First-principles data

| formula | symmetry | theory | atomic volume [Å^3/atom] | measured |
|---|---|---|---|---|
| SbOF (antimony(III) oxide fluoride) | P21 | HSE06+D3(BJ) | 15.5 | SbOF (Pnma): volume = 16.62 Å³/atom (diffraction) |